Simulation summary

## boron nitride (BN) in No. 187, 2D sheet, 1 ML
PBE results
calculated Eg^dir: 4.670 eV
experimental value: BN (hexagonal (h-BN), P63/mmc): smallest direct gap = 6.45 eV (film, doped, 300 K, photocurrent excitation spectroscopy)

## zinc telluride (ZnTe) in No. 181, (10-10)-oriented surface, 9.9 Å thick layer
HSE06@PBE results
calculated Eg^dir: 1.599 eV
experimental value: bulk ZnTe (zincblende, F-43m): band gap = 2.3 eV

## Mg2CdHg2S2Te3(010) surface in No. 8, 8.7 Å thick layer
HSE06 results
calculated Eg^dir: 2.492 eV

## wurtzite indium(III) nitride(11-20) surface, 7.1 Å thick layer
PBEsol results
calculated Eg^dir: 0.667 eV
experimental value: bulk InN (P63mc): band gap = 0.7 eV (300 K, direct)

## Sb4S3Te3 in C2/m, (010) surface, 4.1 Å film
LDA results
calculated Eg^dir: 1.256 eV

## Al2NP(11-20) surface in No. 156, 5.2 Å thick layer
HSE06+D3(BJ) results
calculated Eg^dir: 2.488 eV

## CdZnO2 in P3m1, (11-20) surface, 6.8 Å film
LDA results
calculated Eg^dir: 1.023 eV

## Cd3STe2(100) surface in No. 119, 6.8 Å thick layer
PBE results
calculated Eg^dir: 1.179 eV

## GaAl2P3(010) surface in No. 9, 17.5 Å thick layer
PBE+D3(BJ) results
calculated Eg^dir: 1.632 eV

## 4H-carborundum in No. 186
HSE06@PBE results
calculated Eg^dir: 4.413 eV
experimental value: SiC (cubic, F-43m): smallest direct gap = 6.0 eV (300 K)

## RbCl in Pm-3m, (110) surface, 8.2 Å film
HSE06@PBE results
calculated Eg^dir: 5.447 eV
experimental value: bulk RbCl (NaCl type, Fm-3m): band gap = 8.2 eV

## alpha-PbO in P4/nmm, sheet, 1 layer
RPBE results
calculated Eg^dir: 2.606 eV
experimental value: bulk PbO (P4/nmm): smallest direct gap = 2.84 eV (300 K, optical absorption)

## anatase-type zirconium oxide(001) surface, 13.5 Å thick layer
HSE06@PBE results
calculated Eg^dir: 5.209 eV
experimental value: bulk ZrO2 (monoclinic, P21/c): smallest direct gap = 5.3 eV (electron energy loss spectroscopy)

## ScCu2InO4(010) surface in No. 12, 4.8 Å thick layer
HSE06 results
calculated Eg^dir: 1.867 eV

## clinopyroxene magnesium metagermanate(001) surface in No. 15, 5.1 Å thick layer
PBE results
calculated Eg^dir: 2.950 eV
experimental value: bulk MgGeO3 (Pbca): optical gap = 5.68 eV (polycrystal, 295 K, diffuse reflectance)

## Hf2TiSnS8 in No. 10
HSE06 results
calculated Eg^dir: 1.365 eV

## CdMgSSe(11-20) surface in No. 160, 8.3 Å thick layer
HSE06@PBE results
calculated Eg^dir: 3.018 eV

## MoSSe in No. 164, 2D sheet, 3-layer-thick film
HSE06@PBE results
calculated Eg^dir: 2.236 eV

## alpha-mercury(II) iodide
LDA results
calculated Eg^dir: 1.013 eV
experimental value: band gap = 2.13 eV

## In4TeSe2S in No. 8, 2D sheet, 2-layer-thick film
PBE+D3(BJ) results
calculated Eg^dir: 1.079 eV

## Hf2ZrSe6 in R-3, sheet, 2 layers
PBE+D3(BJ) results
calculated Eg^dir: 1.235 eV

## PbSnSeTe in No. 160
HSEsol results
calculated Eg^dir: 0.257 eV

## anatase titania(110) surface, 9.3 Å thick layer
RPBE results
calculated Eg^dir: 2.342 eV
experimental value: bulk TiO2 (anatase, I41/amd): smallest direct gap = 3.5 eV

## ferroelectric sodium nitrite(010) surface, 8.1 Å thick layer
MS2 results
calculated Eg^dir: 2.299 eV
experimental value: bulk NaNO2 (Imm2): optical gap = 3.14 eV (single crystal, 298 K, approximate, optical absorption edge)

## YAl2N3 in No. 11
r2SCAN+SOC results
calculated Eg^dir: 1.985 eV

## ordered Ga0.5Al0.5Sb in No. 160
HSE06@PBE results
calculated Eg^dir: 1.018 eV

## AlBN2(11-20) surface in No. 156, 8.6 Å thick layer
vdW-DF results
calculated Eg^dir: 2.736 eV

## SnSi2 in Imm2
BLYP results
calculated Eg^dir: 0.340 eV

## WSSe in No. 160
r2SCAN+rVV10 results
calculated Eg^dir: 1.945 eV
experimental value: WSSe (alloy, P63/mmc): optical gap = 1.77 eV (1 layer, micro-photoluminescence peak)

## SnGeSeTe in No. 6, 2D sheet, 2-layer-thick film
rev-vdW-DF2 results
calculated Eg^dir: 0.691 eV

## tetragonal SrHfO3 in I4/mcm, (100) surface, 11.6 Å film
PBEsol results
calculated Eg^dir: 3.925 eV
experimental value: SrHfO3 (Pnma): band gap = 6.1 eV (film, spectroscopic ellipsometry)

## MgZn2Se3(010) surface in No. 44, 6.1 Å thick layer
HSE06@PBE results
calculated Eg^dir: 3.173 eV